| Formula | Symmetry | Case | observed | Method | Remark | Calculated band-gap energy [eV] |
|---|---|---|---|---|---|---|
| α-quartz GeO₂ | - | - | band gap = 6.6 eV (hexagonal, quartz type) | HSE06@PBE | - | 4.86 |
| SbScSe2Te | - | sheet | - | DFT-HSE06 | - | 1.06 |
| Se | P3121 | -2.25% biaxial strain in the (0001) plane, other dimensions held | unstrained Se (P3121): band gap = 1.8 eV (0 K) | revPBE+D3(BJ) | doubtful: the gap is so narrow that the bands may be crossed or inverted | 0.14 |
| CuZnTi₂O₆ | R3, no. 146 | - | - | DFT-PBE | - | 0.00 |
| Hf₂ZrGeO₈ | Pmm2, no. 25 | - | - | AM05 | - | 1.08 |
| CsLiSO₄ | P6₃, no. 173 | - | - | HSE06@PBE | - | 7.15 |
| Ba₃Ti₂SnO₉ | Cmmm, no. 65 | - | - | HSE03 | - | 3.54 |
| chalcopyrite CuGaTe₂ | - | +0.8% biaxial strain in the (001) plane | unstrained CuGaTe2 (chalcopyrite, I-42d): band gap = 1.23 eV | PBE0 | - | 1.69 |
| NbMoN₂ | P-3m1, no. 164 | -1% biaxial strain in the (10-10) plane | - | DFT-PBEsol | - | 0.00 |
| CsCdI₂Br | C2, no. 5 | - | - | DFT-PBEsol | - | 1.34 |
| hcp Zn | P63/mmc | - | band gap = 0 eV (a metal, no gap) | DFT (LDA) | - | 0.00 |
| MoSi2-type Hf2Cu | I4/mmm | +1.6% biaxial strain in the (001) plane, other dimensions held | - | r²SCAN+SOC | - | 0.00 |
| ZrSi₂GeO₈ | P-1, no. 2 | - | - | LDA+U | - | 2.35 |
| CdZnSSe | P3m1, no. 156 | +1.5% biaxial strain in the (11-20) plane | Cd0.5Zn0.5S0.5Se0.5 (wurtzite, P63mc): band gap = 2.45 eV (film, 300 K, optical transmission) | DFT-r2SCAN | - | 1.14 |
| Ge₂Ga₂Se₅ | P-3m1, no. 164 | - | - | LDA (VWN) | - | 0.00 |
| HfTiNi2Sn2 | Pmn21 | +3% biaxial strain in the (100) plane | - | HSE03 | - | 0.22 |
| Mg₈S₇Se | P3m1, no. 156 | - | - | HSE06@PBE | - | 3.53 |
| Li₂TaNbO₆ | Amm2, no. 38 | at 20 GPa | - | PBE0@PBE | - | 5.96 |
| CoNi₃ | I4/mmm, no. 139 | +3% uniaxial strain along [001], other dimensions held | - | WC | - | 0.00 |
| PbTiO2S | P4mm | - | - | GW (G₀W₀@PBE) | - | 2.38 |
| willemite-II Si₃N₄ | - | at 16 GPa | Si3N4 (amorphous) at ambient pressure: band gap = 5.0 eV (approximate value) | DFT-PBEsol | - | 4.02 |
| Ga₄Te₂SeS | P3m1, no. 156 | +2.4% biaxial strain in the (0001) plane, other dimensions held | - | GW (G₀W₀@PBE) | doubtful: the step to a band edge, which was taken from another method's bands, may not hold here | 0.00 |
| Ag₃CuS₂ | Ibam, no. 72 | - | Ag3CuS2 (jalpaite, I41/amd): optical gap = 1.05 eV (optical reflectance) | DFT-HSE06 | - | 1.66 |
| InGa4AlSb6 | Cm | -3% biaxial strain in the (001) plane | - | DFT-PBE | doubtful: the gap is so narrow that the bands may be crossed or inverted | 0.02 |
| Au₂GeS₃ | Cc, no. 9 | - | - | optB88-vdW | - | 0.31 |
| ZrTaCN | P4/mmm, no. 123 | +0.8% uniaxial strain along [001] | - | DFT (LDA) | - | 0.00 |
| CsMn₂P₂ | I4/mmm, no. 139 | spins alternating (110) planes | - | DFT-r2SCAN | - | 0.00 |
| W₂S₃Se | P3m1, no. 156 | - | - | DFT-PBE | - | 0.88 |
| GeGaSbS₄ | I-4m2, no. 119 | - | - | DFT (LDA) | - | 0.00 |
| Ba3WO6 | R-3 | +1.6% biaxial strain in the (0001) plane | - | DFT-r2SCAN | - | 3.36 |
| 1T-HfSe2 | P-3m1 | at 3 GPa | HfSe2 (P-3m1) at ambient pressure: band gap = 1.1 eV | B3LYP | - | 1.32 |
| GaVC₂ | P3m1, no. 156 | +3% uniaxial strain along [0001] | - | DFT-PBE | - | 0.00 |